Experimentally, CoCl2 (R-3m) has a volume of 21.09 Å³/atom (diffraction). According to rev-vdW-DF2, CdCl2-type CoCl2 [R-3m] has a cell volume per atom of 19.9 Å³/atom.
In the lab, Co3B (Pnma) shows a saturation moment per atom of 0.833 μB (Fe3C type). At the r2SCAN+rVV10 level, Co3B [Pnma] shows a magnetic moment of 1.03 μB/atom.
According to SCAN, S$_{\mathrm{Cl}}$ in LiCl [R-3m, no. 166] (biaxial ε$_{∥}$ = +1% on (111), 3.7% S) has a net spin magnetic moment per cell of 1 μ_B and a largest local magnetic moment (spin contribution) of 0.434 μ_B.
At the PBEsol level, Pd$_{2}$GeSi [Pm, no. 6] (remark: doubtful: the k-mesh, or the interpolation on it, may be too coarse) shows a lattice constant a of 5.716 Å, a cell length b of 3.427 Å and a cell length c of 12.39 Å.
At the PBE+D4 level, Al2PSb [Pmn21] shows a formation energy per atom of -0.31 eV per atom.
According to PBEsol, S$_{\mathrm{N}}$ (next to 1 Ge and 2 Si) in GeSiN$_{2}$O [Cm, no. 8] (12.5% S-doped) has a lattice constant a of 5.784 Å, a cell length b of 9.326 Å, a cell length c of 5.151 Å, an average nearest-neighbor distance at the 3-coordinate dopant site of 2.221 Å and an atomic volume change ΔΩ/Ω$_{0}$ of 7.368 %.
At the LDA level, Ga$_{2}$Al$_{2}$Sb$_{3}$As [Cm, no. 8] (remark: doubtful: it includes the strain energy of another functional's geometry) shows a formation energy per atom of -0.18 eV per atom.
According to PBEsol, a neutral V vacancy in AlVC2 [R3m] (28-atom cell, from the pure elements) has an energy of formation of 8.16 eV.
According to PBEsol, P substituting for Ge (site 1 of 7) in Ge7Si3 [Cm] (1 in 21) has a lattice constant a of 6.862 Å, a cell length b of 3.965 Å, a cell length c of 16.27 Å, an average nearest-neighbor distance at the 4-coordinate dopant site of 2.403 Å and an atomic volume change ΔΩ/Ω$_{0}$ of -0.470 %.
According to PBE, C$_{\mathrm{N}}$ (site 1 of 4) in GaAl$_{3}$N$_{4}$ [Pm, no. 6] (1 out of 16) has a substitution energy of 4.38 eV.
At the r2SCAN level, SnGeO$_{4}$ [P-42$_{1}$m, no. 113] shows a lattice constant a of 4.588 Å, a cell length c of 6.100 Å, a crystallographic density D$_{x}$ of 6.604 g/cm³, a ⟨d$_{NN}$⟩ of 1.923 Å and a minimum interatomic distance of 1.899 Å.
According to r2SCAN+rVV10, Sn$_{\mathrm{Sb}}$ in a sheet of Bi$_{2}$Sb$_{2}$SeTe$_{5}$ (1 out of 4) (remark: doubtful: the moment doesn't fit the electron count, so bands are partly filled on this k-mesh) has a net spin magnetic moment per cell of 0.780 μ_B and a largest local magnetic moment (spin contribution) of 0.126 μ_B.
In the lab, Sr (Fm-3m) shows a volume of 56.32 Å³/atom (diffraction). At the LDA level, Sr [Fm-3m] shows a cell volume per atom of 45.8 Å³/atom.
At the rev-vdW-DF2 level, Te substituting for S in Ta5AuS [F-43m] (1 in 4) (remark: doubtful: it includes the strain energy of another functional's geometry) shows a substitution energy of 3.86 eV.
At the r2SCAN level, Y$_{2}$PtZn [P4/mmm, no. 123] shows a density of electronic states g(E) within roughly 0.4 eV on either side of the Fermi level of 0.546 states/eV per atom.
Experimentally, CdO (Fm-3m) has a mean surface energy of 0.5 J/m² (rough surface enthalpy from heat of dissolution of powder, heat of solution calorimetry). At the PBE level, wurtzite CdO(10-10) surface (12.4 Å thick) (remark: doubtful: it includes the strain energy of another functional's geometry) shows a specific surface energy of 0.92 J/m².
At the rev-vdW-DF2 level, TaMoS$_{2}$Se$_{2}$ [R3m, no. 160] (remark: doubtful) shows a density of electronic states g(E) within roughly 0.4 eV on either side of the Fermi level of 0.352 states/eV per atom.
At the r2SCAN level, the (010) surface of Ga2AlPAs2 [Imm2] (17.8 Å film) shows a CBM depth below vacuum of 4.26 eV.
According to PBE+D3(BJ), Pt3Se4S2 [R3] has a lattice constant a of 6.422 Å, a cell length c of 14.28 Å, a crystallographic density D$_{x}$ of 9.428 g/cm³, a ⟨d$_{NN}$⟩ of 2.465 Å and a mean interlayer distance of 4.760 Å.
According to PBEsol, Ge substituting for In in Sc3InN4 [I4/mmm] (1 in 4) has a substitution energy of 0.50 eV.
According to LDA, Cs$_{2}$MgAsI [Cc, no. 9] has a lattice constant a of 10.41 Å, a cell length b of 14.78 Å, a cell length c of 6.937 Å, a crystallographic density D$_{x}$ of 4.101 g/cm³, a ⟨d$_{NN}$⟩ of 3.032 Å and an average distance from As to its 2 nearest neighbors of 2.523 Å.
At the PBEsol level, TiNbSi$_{4}$ [F222, no. 22] shows a formation energy per atom of -0.67 eV per atom.
In the lab, undoped Si3N4 (amorphous) shows a band gap of 5.0 eV (stoichiometric). According to PBE0@PBE, C$_{\mathrm{N}}$ (site 1 of 2) in β-Si$_{3}$N$_{4}$ [P6$_{3}$/m, no. 176] (1 out of 16) (remark: doubtful) has a calculated largest E$_{g}$ near the Fermi energy of 2.424 eV and a net spin magnetic moment per cell of 1 μ_B.
According to PBEsol+D3, neutral In$_{\mathrm{Sb}}$ (next to 4 In) in In$_{3}$Ga$_{2}$As$_{3}$Sb$_{2}$ [Cm, no. 8] (30-site supercell) (remark: doubtful) has a net spin magnetic moment per cell of 0.435 μ_B and a largest local magnetic moment (spin contribution) of 0.034 μ_B.
According to PET-OMat-S (machine-learned potential), the (100) surface of Y2Ni2Al [Immm] (6.2 Å film) has a specific surface energy of 1.33 J/m².
According to r2SCAN, IrCoGeSi(1 0 0) surface [P2$_{1}$, no. 4] (13.8 Å thick) has a ⟨d$_{NN}$⟩ of 2.312 Å, a distance between the top and bottom atomic planes of the slab of 12.98 Å and a minimum interatomic distance of 2.239 Å.
According to PBEsol, In2GeSiO7 [Cm] has a lattice constant a of 6.600 Å, a cell length b of 8.770 Å, a cell length c of 4.848 Å and a β (conventional cell) of 102.0 degrees.
At the r2SCAN level, PbCdSeTe [R3m, no. 160] shows a lattice constant a of 4.329 Å and a cell length c of 21.20 Å.
At the AM05 level, neutral Si$_{\mathrm{Pd}}$ in PtPdSi [I-4m2, no. 119] (24-atom supercell, elemental reference states) (remark: doubtful: it includes the strain energy of another functional's geometry) shows an energy of formation of 1.81 eV.
At the HSE06 level, the (010) surface of SnGeTe2 [Cm] (6.4 Å film) shows a calculated smallest direct gap of 0.772 eV.
Experiment gives TiO2 (P42/mnm) a volume of 10.39 Å³/atom (diffraction). According to rigid-ion Morse (force field), TiO2 [P3121] has a cell volume per atom of 19.2 Å³/atom.
According to rev-vdW-DF2, FeB-type TiSi(0 0 1) surface [Pnma, no. 62] (9.9 Å thick) has a density of electronic states g(E) within roughly 0.2 eV on either side of the Fermi level of 0.860 states/eV per atom.